First-principles data

| Formula | Symmetry | System | Theory | Remark | Result | measured |
|---|---|---|---|---|---|---|
| Cu2ZnSnS4 | I-4 | Pd substituting for Sn, 1 in 4 | HSE | - | calculated widest gap near the Fermi level 0.672 eV; calculated gap between filled and empty levels 0.000 eV | - |
| LiSc2NbN4 | No. 42 | P replacing N (PN) (next to 1 Li, 1 Nb and 4 Sc), 1 out of 16 | HSE | - | calculated widest gap near the Fermi level 1.662 eV; calculated gap between filled and empty levels 1.662 eV | - |
| InGa3Al2N6 | No. 21 | Ge replacing Al (GeAl), 1 out of 4 | r²SCAN | - | calculated widest gap near the Fermi level 1.852 eV; calculated gap between filled and empty levels 0.000 eV | - |
| RbK3Cu2As2 | No. 6 | neutral vacancy on the As sublattice (VAs) (8-fold site), cell size N_atoms = 32 | HSE | doubtful: a label or description may not fit the structure that was computed | calculated widest gap near the Fermi level 0.755 eV | - |
| Ga2Te5 (digallium pentatelluride) | No. 87 | Zr replacing Ga (ZrGa), 1 out of 8 | GGA-PBEsol | - | calculated widest gap near the Fermi level 0.537 eV; calculated gap between filled and empty levels 0.000 eV | Ga2Te5 (I4/m): smallest direct gap = 1.36 eV (film, optical absorption corrected for scattering) |
| wolframite-type nickel(II) molybdate | - | La replacing Mo (LaMo), 1 out of 4 | HSEsol | not the ground state | calculated widest gap near the Fermi level 1.288 eV; calculated gap between filled and empty levels 1.288 eV; net spin moment of the cell 5 μB; largest spin moment on one atom 1.720 μB | undoped NiMoO4 (P2/c): band gap = 1.7 eV (polycrystal, 295 K, optical reflectance edge) |
| Rb2KAg3Sb2 | No. 166 | Na replacing K (NaK), 1 out of 4 | HSE | - | calculated widest gap near the Fermi level 1.558 eV; calculated gap between filled and empty levels 1.558 eV | - |
| Ga6AlAs4Sb3 | No. 1 | neutral vacancy on the Ga sublattice (VGa) (site 6 of 6), cell size N_atoms = 28 | r²SCAN | - | calculated widest gap near the Fermi level 0.457 eV; calculated gap between filled and empty levels 0.000 eV | - |
| K2CuBr3 | No. 62 | - | CAM-B3LYP | - | calculated widest gap near the Fermi level 6.739 eV; calculated gap between filled and empty levels 6.739 eV | - |
| Ba3As2P | No. 189 | neutral O at an interstitial site (O(i)), cell size N_atoms = 36 | optB88-vdW | - | calculated widest gap near the Fermi level 0.280 eV; calculated gap between filled and empty levels 0.280 eV | - |
| Na2Mn3Cl8 | No. 166 | O replacing Cl (OCl) (3-fold site), 1 out of 16 | DD-r2SCANH | - | calculated widest gap near the Fermi level 4.191 eV; calculated gap between filled and empty levels 0.000 eV; net spin moment of the cell 29 μB; largest spin moment on one atom 4.604 μB | - |
| chalcopyrite cadmium germanium diphosphide | No. 122 | Se replacing P (SeP), 1 out of 16 | BEEF-vdW | - | calculated widest gap near the Fermi level 0.655 eV; calculated gap between filled and empty levels 0.000 eV | CdGeP2 (chalcopyrite, I-42d): band gap = 1.72 eV (300 K, direct, undoped) |
| AgHgPS4 | No. 7 | Sb replacing S (SbS) (site 1 of 4), 1 out of 16 | HSE | doubtful | calculated widest gap near the Fermi level 1.097 eV | undoped AgHgPS4 (Pc): band gap = 2.63 eV (optical band gap) |
| HfSn2Se6 | No. 148 | Sb replacing Se (SbSe), 1 out of 24 | HSE06+D3(BJ) | - | calculated widest gap near the Fermi level 0.292 eV; calculated gap between filled and empty levels 0.000 eV | - |
| AgZnGaTe3 | No. 8 | Pb replacing Ga (PbGa), Pb doping level: 25% | r²SCAN | - | calculated widest gap near the Fermi level 0.278 eV; calculated gap between filled and empty levels 0.000 eV | - |
| Ga8Te3Se3S2 | Cm | neutral S vacancy (site 1 of 2), 32-atom cell | rVV10 | - | calculated widest gap near the Fermi level 0.430 eV; calculated gap between filled and empty levels 0.430 eV | - |
| chalcopyrite copper gallium ditelluride | - | P replacing Cu (PCu), 1 out of 8 | HSE | - | calculated widest gap near the Fermi level 0.738 eV; calculated gap between filled and empty levels 0.738 eV | undoped CuGaTe2 (chalcopyrite, I-42d): band gap = 1.24 eV (direct) |
| Y3Sc2InN6 | No. 99 | neutral vacancy on the Y sublattice (VY) (site 2 of 3), cell size N_atoms = 48 | HSE | - | calculated widest gap near the Fermi level 1.023 eV; calculated gap between filled and empty levels 0.000 eV; largest spin moment on one atom 0.101 μB | - |
| MgNiP2O7 | No. 5 | S replacing O (SO) (site 1 of 4), 1 out of 21 | r²SCAN | - | calculated widest gap near the Fermi level 2.794 eV; calculated gap between filled and empty levels 2.794 eV | - |
| CaY2Se4 | No. 10 | - | r2SCAN+D3(BJ)-ATM | - | calculated widest gap near the Fermi level 1.499 eV; calculated gap between filled and empty levels 1.499 eV | - |
| CdZn3S3Te | No. 160 | neutral Te-on-Zn antisite (TeZn), cell size N_atoms = 32 | DD-r2SCANH | - | calculated widest gap near the Fermi level 1.817 eV; calculated gap between filled and empty levels 1.817 eV | - |
| BaMnP2O7 | No. 2 | neutral vacancy on the P sublattice (VP) (site 1 of 2), cell size N_atoms = 44 | DD-PBE0 | - | calculated widest gap near the Fermi level 3.836 eV; calculated gap between filled and empty levels 3.836 eV; net spin moment of the cell 15 μB; largest spin moment on one atom 3.518 μB | - |
| In2Ga2Al3Sb7 | Imm2 | B substituting for Al (site 1 of 2), 1 in 6 | r²SCAN | - | calculated widest gap near the Fermi level 0.581 eV; calculated gap between filled and empty levels 0.581 eV | - |
| K5F4Cl | No. 166 | neutral vacancy on the F sublattice (VF) (site 1 of 2), cell size N_atoms = 40 | GGA-PBEsol | - | calculated widest gap near the Fermi level 3.473 eV; calculated gap between filled and empty levels 0.356 eV | - |